At the DFT (LDA) level, tetragonal InCl (I4/mmm) shows a volume of 30 Å³/atom. Experimentally, InCl (P213) has a volume of 29.56 Å³/atom (diffraction).

According to DFT-PBEsol, cubic perovskite BiAlO3 (Pm-3m) (started as R-3m) has an energy relative to the Pm-3m structure of 0.00 meV/atom.